Simulation summary

* LaPt2ZnSi (100) in P4/nmm, 4.2 Å thick film: r2SCAN+SOC calculated band gap 0.00 eV
* Zr5RuCo4 (110) in P4/mmm, 9.0 Å thick film: r2SCAN+rVV10 density of states within about 0.2 eV of the Fermi level 0.659 states/eV per atom, spin polarisation near the Fermi level 9.61 %, largest spin moment on one atom 1.468 μB
* MgY2Te4 in C2/m, (010) surface, 4.3 Å film: r²SCAN calculated band gap 2.48 eV
* Y2Ni6Al3Tl in C2/m: PET-OMat-S (machine-learned potential) transverse speed of sound in a polycrystal 2.812 km/s, elastic Debye temperature 373.1 K
* Zr2TiSe3Te3 in Cm, 2D sheet, number of layers: 2: MS0 work function 5.00 eV
* BaSr2Fe2O6 (101) in I4/mmm, 3.8 Å thick film: rigid-ion Morse (force field) (remark: not the ground state) surface energy 1.10 J/m²
* zinc-blende BeS in F-43m, Be-site Sn (SnBe), 1/27 substitution: r²SCAN substitution energy 5.33 eV
* TiSe2 in P63/mmc, 2D sheet, number of layers: 3: HSE12s calculated band gap 0.00 eV; vs experiment: TiSe2 (single layer, (1x1) normal phase, P-3m1): band gap 0.1 eV (monolayer, film, 300 K, ARPES)
* ScHf4In5 in P4/mmm, neutral Hf antisite on the In site (HfIn) (site 3 of 3), calculated in a cell of 40 atoms: GGA-PBEsol density of states within about 0.4 eV of the Fermi level 0.730 states/eV per atom
* Ni3AlAg2Cu9 in Cm: PET-OMat-S (machine-learned potential) transverse speed of sound in a polycrystal 2.247 km/s, elastic Debye temperature 323.7 K
* Ti6Si2CN2 in C2: GGA-PBEsol (remark: doubtful: the cell and its end members may not have kept one structure) energy of mixing from Ti6C3N2 and Ti6Si3N2 in the C2/m structure 241.0 meV/atom
* LaIrIn4 (001) in Pmma, 7.4 Å thick film: r2SCAN+SOC density of states within about 0.2 eV of the Fermi level 0.613 states/eV per atom
* VPt3Se8 in P2/m, neutral Se-on-Pt antisite (site 2 of 3), 24-atom cell: HSE net spin moment of the cell 3.676 μB, largest spin moment on one atom 1.892 μB
* Zr5Ti5Ge6 in Amm2: GGA-PBEsol density of states within about 0.4 eV of the Fermi level 0.635 states/eV per atom
* Ta2NbW4 in Cm: r²SCAN lattice constant a 4.566 Å, lattice constant b 3.203 Å, lattice constant c 16.12 Å
* MgHgZn2Te4 in P3m1, neutral Zn antisite on the Hg site (ZnHg), 32-atom supercell, referenced to the pure elements: PET-OMat-S+D3(BJ) (machine-learned potential) formation energy -0.68 eV